DFT results

crystal  space group  theory  average volume per atom [Å³ per atom]  experimental value
Al5Mo  P321  r2SCAN  15.1  volume 15.45 Å³/atom (diffraction)
Np2CaBa3O9  C2  r2SCAN+U  16.6  -
AgBa2LiP2  P-6m2  r2SCAN+rVV10  25.5  -
CdBiKCl6  P-31c  r2SCAN+rVV10  30.2  -
PaKS2  R-3m  r2SCAN+rVV10  25.7  -
NbKRbCl6  P-31c  r2SCAN+rVV10  32.1  -
Rh5CoNb4  P-1  r2SCAN  15.0  -
KBiCd2F8  Pmmm  r2SCAN  14.6  -
Bi3Te2Se  P-3m1  r2SCAN+rVV10  33.3  -
RbP11  P21/m  r2SCAN+rVV10  23.6  -
RaNi2As2O8  R-3  r2SCAN+U  13.4  -
AlZrSc  P4/nmm  r2SCAN  21.0  -
Ga3Ni2Ti3  P-62m  r2SCAN  14.4  -
NdRbSe4  P4/nbm  r2SCAN+rVV10  29.0  -
La2PtGe  P21/m  r2SCAN  26.8  -
CuPd4Ni2  P1  r2SCAN  13.4  -
Au2AgMgSr  I-4m2  r2SCAN  22.9  -
Fr3Ca2I7  I4/mmm  r2SCAN+rVV10  48.6  -
Ga2Hf  Cmmm  r2SCAN  17.2  Ga2Hf (I41/amd): volume 17.36 Å³/atom (diffraction)
PdRu2Ta  P4/mmm  r2SCAN  14.7  -
Mg5ZnCl12  C2/m  r2SCAN+rVV10  21.9  -
Pt7Rh4Mo  P-1  r2SCAN  14.7  -
MoNaKF6  P-31c  r2SCAN+U  17.2  -
K2TlNp2O7  P-1  r2SCAN+U  17.0  -